Computed values

Crystal  Symmetry  Functional  Result  experiment
Cu4BaAs2  R-3m  PBEsol  lattice parameter a 4.165 Å; cell parameter along the c axis 24.50 Å  a = 4.234, c = 24.475 Å (diffraction)
Cs2Cd2SPo2  C2/m  r2SCAN  hole effective mass (harmonic mean over directions) 0.442 mₑ  -